DFT results

Compound	Symmetry	System	Functional	Remark	Result	lab value
Pt3Ni2	P-1, no. 2	spin polarization neglected	HSE06 hybrid DFT	-	electronic density of states near the Fermi level (within about 0.2 eV) 0.824 states/eV per atom; energy with respect to the ferromagnetically initialized state 821.1 meV per Ni atom	-
Hf2RuNiBi2	I-42d, no. 122	-	r2SCAN meta-GGA	-	hole conductivity effective mass (directional harmonic mean) 0.331 m₀; G_Hill 61.90 GPa; aggregate Young's modulus Y (VRH) 160.5 GPa; single-crystal elastic constant C11 223.8 GPa; single-crystal elastic constant C12 85.07 GPa	-
alpha-PbO2-type magnesium dihydride	-	uniaxially strained by +1.6% along [010]	HSE06+BSE	-	refractive index at 589 nm including excitonic effects 2.195	unstrained MgH2 (alpha, rutile type, P42/mnm): refractive index = 1.95 (at 589.3 nm, in the basal plane, optical measurement)
CdZn3S2Se2	Cmm2, no. 35	cell parameters taken from PbZn3S2Se2	PBEsol+D3	-	calculated energy band gap 0.67 eV	-
Cd3Hg2STe4	R3m, no. 160	-	vdW-DF-C09	-	enthalpy of formation -0.26 eV/atom	-
HfNi2Al5	I4/mmm, no. 139	-4.5% biaxial strain in (001), no Poisson relaxation	r²SCAN+rVV10	-	electronic density of states near the Fermi level (within about 0.2 eV) 0.243 states/eV per atom; total energy per atom referenced to zero strain 66.03 meV per atom; mean in-plane stress σ_∥ (positive = tensile) -18.44 GPa	-
C18H12N2S2	C2, no. 5	-	rVV10	doubtful	hole conductivity effective mass (directional harmonic mean) 2.309 m₀	-
HfTi2W2N5	R3m, no. 160	-	HSE06 hybrid DFT	-	calculated energy band gap 0.00 eV	-